Calculated properties

Ca11AgCo8Ge12O48 (C2) by r²SCAN+U => average volume per atom 12 Å³ per atom
pyrochroite Mn(OH)2 (P-3m1) by r²SCAN+U+rVV10 => compression modulus 58 GPa [measured: bulk modulus 41 GPa (powder, neutron diffraction under pressure)]